Simulation summary

[HSE06] CaAl2Si2-type BaCd2As2: calculated band gap = 0.98 eV; vs observed: band gap = 0.73 eV (powder, photoluminescence)